DFT results

| Compound | Symmetry | System | Functional | Volume per atom [Å3/atom] | experiment |
|---|---|---|---|---|---|
| trigonal CuPtCo | No. 156 | +1.6% biaxial strain in the (0001) plane | DFT (PBEsol) | 12.9 | - |
| W3MoSe8 | P-6m2 | - | rev-vdW-DF2 | 20.6 | - |
| LaYAl2O6 | Imm2 | - | SevenNet-0 (machine-learned potential) | 10.8 | - |
| hexagonal AlW6SiC4 | No. 187 | - | DFT (PBEsol) | 12.1 | - |
| 1T-PdTe2 | - | - | PBE+D3(BJ) | 23.8 | volume 23.90 Å³/atom (113 K, diffraction) |
| rocksalt GeC | - | -1.5% biaxial strain in the (001) plane | DFT-LDA | 10.1 | - |
| tetragonal TiBaO3 | No. 99 | - | DFT (PBE) | 13.6 | volume 12.86 Å³/atom (diffraction) |
| Ni8GeSi7 | Pm | -1% biaxial strain in the (100) plane | DFT (PBEsol) | 11.9 | - |